DFT results

| Crystal | Symmetry | Functional | Remark | Result | experiment |
|---|---|---|---|---|---|
| RbC$_{3}$O$_{3}$N$_{7}$ | Pca2$_{1}$, no. 29 | HSE06 | - | computed minimum direct band gap 3.44 eV; computed band gap including spin-orbit coupling 3.44 eV | - |
| Tb$_{5}$O$_{4}$(SeO$_{3}$)$_{2}$Cl$_{3}$ | C2/m, no. 12 | HSE06 | 4f levels left out | computed minimum direct band gap 5.56 eV | - |
| Mn3PtS8 | R-3m | HSE06 | - | computed minimum direct band gap 1.24 eV; computed band gap including spin-orbit coupling 0.99 eV | - |
| brannerite-type manganese metavanadate | - | HSE06 | - | computed minimum direct band gap 2.33 eV | smallest direct gap = 1.44 eV (powder, diffuse reflectance) |
| LiTlTe$_{2}$ | I$\bar{4}$2d, no. 122 | r²SCAN+rVV10 | - | computed minimum direct band gap 1.05 eV; computed band gap including spin-orbit coupling 0.79 eV | - |
| LiRaH$_{3}$ | Pm$\bar{3}$m, no. 221 | HSE06 | - | computed minimum direct band gap 4.18 eV; computed band gap including spin-orbit coupling 3.39 eV; computed lowest direct bandgap including spin-orbit interaction 4.20 eV | - |
| AmCl$_{5}$ | P$\bar{1}$, no. 2 | HSE06 | - | computed minimum direct band gap 2.81 eV | - |
| ScRhF6 | R-3 | HSE06 | - | computed minimum direct band gap 4.32 eV; computed band gap including spin-orbit coupling 4.20 eV; computed lowest direct bandgap including spin-orbit interaction 4.27 eV | - |
| Sn3PS4Cl3 | R3 | HSE06 | - | computed minimum direct band gap 3.42 eV; computed band gap including spin-orbit coupling 3.03 eV; computed lowest direct bandgap including spin-orbit interaction 3.31 eV | - |
| Li$_{3}$Y$_{3}$NpTe$_{8}$ | R$\bar{3}$m, no. 166 | HSE06 | - | computed minimum direct band gap 1.54 eV | - |
| TaNb3V4O20 | Pm | HSE06 | - | computed minimum direct band gap 3.37 eV; computed band gap including spin-orbit coupling 3.32 eV; computed lowest direct bandgap including spin-orbit interaction 3.36 eV | - |
| BiCuF$_{6}$ | R$\bar{3}$, no. 148 | r²SCAN+U | - | computed minimum direct band gap 1.11 eV; computed band gap including spin-orbit coupling 1.05 eV | - |